Calculated properties

crystal & symmetry & system & method & remark & result & experiment \\
\hline
Cd$_{2}$HgCl$_{6}$ & - & point defect $\mathrm{V_{Cd}}^{0}$ in a sheet, 27-atom cell, μ$_{i}$ = μ$_{i}$(pure element) & GGA-PBEsol & doubtful: it includes the strain energy of another functional's geometry & defect formation enthalpy ΔH$_{f}$ 5.18 eV & - \\
Au$_{3}$Bi & Pmmn & (1 0 0) surface plane, 7.0 Å slab & GGA-PBE & - & N(E) within ~0.2 eV of E$_{F}$ 0.440 states/eV per atom & - \\
Al3As2Sb & P3m1 & (11-20) surface, 6.2 Å film & r2SCAN meta-GGA & - & nearest-neighbor distance averaged over all atoms 2.476 Å; slab thickness d between the centres of the outermost atoms 4.949 Å; smallest interatomic separation 2.418 Å & - \\
w-boron nitride & - & (11$\bar{2}$0) surface plane, 7.6 Å slab & non-SCC DFTB+LJ (tight binding) & - & computed minimum vertical band gap 4.785 eV & BN (hexagonal (layered), P63/mmc): smallest direct gap 6.42 eV (film, 300 K, photocurrent excitation spectroscopy) \\
Al$_{2}$PAs & Cm & point defect $\mathrm{Sn_{As}}$ (site 3 of 3), Sn doping level: 8.33% & DFT-LDA & doubtful & total spin moment per cell 0.500 Bohr magnetons; maximum local spin moment 0.143 Bohr magnetons & - \\
zinc-blende indium monoarsenide & F$\bar{4}$3m & (1 1 0) surface plane, 8.8 Å slab & GGA-PBE & - & conduction band minimum below the vacuum level 4.13 eV & electron affinity 4.9 eV (single crystal, (110) face, photoelectric threshold minus gap) \\
NbSb$_{5}$O$_{6}$ & I4/mmm & - & GGA-PBE & - & mean atomic volume 17.6 Å³ per atom & - \\
SnSiO$_{4}$ & P2 & point defect $\mathrm{V_{O}}^{0}$ (site 4 of 6), 36-atom cell, μ$_{i}$ = μ$_{i}$(pure element) & DFT-LDA & doubtful: it includes the strain energy of another functional's geometry & defect formation enthalpy ΔH$_{f}$ 2.73 eV & - \\
PtPBr & P3m1 & two-dimensional (2D) nanosheet, 5L & DFT-LDA & doubtful & ionization potential (IP) 5.10 eV & - \\
ZrTiN$_{2}$ & C2/m & (0 1 0) surface plane, 14.0 Å slab & GGA-PBEsol & - & N(E) within ~0.2 eV of E$_{F}$ 0.389 states/eV per atom & - \\
ZrSiC$_{2}$ & R3m & point defect $\mathrm{Nb_{Zr}}$, 1 in every 7 substituted & GGA-PBEsol & - & substitution energy E$_{sub}$ 0.31 eV & - \\
rock-salt sodium fluoride & - & (0 0 1) surface plane, 11.7 Å slab & GGA-PBE & - & conduction band minimum below the vacuum level 1.15 eV & - \\
Hf$_{2}$TiSnO$_{8}$ & P2 & - & AM05 & doubtful: it includes the strain energy of another functional's geometry & mixing enthalpy with respect to P2/c HfTiO$_{4}$ and P2/c HfSnO$_{4}$ 10.18 meV per atom & - \\
InAlO3 & R-3c & - & GGA-PBE & - & Hill-averaged shear modulus G$_{H}$ 54.27 GPa; VRH Young's modulus 143.9 GPa; elastic constant C$_{11}$ 274.1 GPa; elastic constant C$_{12}$ 140.1 GPa; elastic constant C$_{13}$ 84.16 GPa; elastic constant C$_{33}$ 153.5 GPa & - \\
BaSc$_{2}$B$_{2}$O$_{7}$ & R32 & - & r2SCAN meta-GGA & - & formation energy per atom -3.17 eV atom⁻¹ & - \\
Ru$_{3}$RhCo$_{2}$Al$_{6}$ & P2/m & (1 0 0) surface plane, 6.2 Å slab & GGA-PBE & - & N(E) within ~0.2 eV of E$_{F}$ 0.899 states/eV per atom & - \\